Calculated properties

Al6 Sc1 Y2 Zn6 (Fmmm, No. 69), -2.4% uniaxial deformation along [001]; HSE; volume 17.9 Å³ per atom
C6 Cd1 N6 Ni1 (Fm-3m, No. 225); HSE; volume 21.9 Å³ per atom
Ca6 O1 Y2 (Fm-3m, No. 225); PET-OMat-S (machine-learned potential); volume 33.2 Å³ per atom
Ag1 Co8 (I4/mmm, No. 139); GGA-PBEsol; volume 11.1 Å³ per atom
wurtzite InAs (P63mc), +2% uniaxial strain along [0001]; HSE (remark: doubtful: the result may have an error that comes from the set-up or the analysis); volume 28.7 Å³ per atom [experiment: unstrained InAs (F-43m): volume 27.79 Å³/atom (diffraction)]
carbon ditelluride (CTe$_{2}$) (Cmce, No. 64), pressure: 3 GPa; rVV10; volume 27.3 Å³ per atom
β-tungsten monocarbide; GGA-PBEsol; volume 10.3 Å³ per atom [experiment: WC (P-6m2): volume 10.38 Å³/atom (300 K, diffraction)]
Al4 O8 Si1 (C2/m, No. 12); HSE; volume 9.5 Å³ per atom